Sn3SeTe2 [P-3m1], -0.75% biaxial strain in the (0001) plane
functional: PBE
lowest optical phonon at the zone centre (negative if imaginary): -50.51 cm⁻¹

Li2SrCdSb2 [Pmc21]
functional: PBEsol
transverse speed of sound in a polycrystal: 1.641 km/s
elastic Debye temperature: 186.1 K

tetragonal perovskite CsAgF₃, +4.5% isotropic strain within the (001) plane
functional: r2SCAN
volume: 18.6 Å³/atom
experimental value: unstrained CsAgF3 (I4/mcm): volume = 17.94 Å³/atom (diffraction)

BaCaNb₂O₆ [P4/mmm]
functional: CHGNet 0.3.0 (machine-learned potential)
lowest optical phonon at the zone centre (negative if imaginary): -101.7 cm⁻¹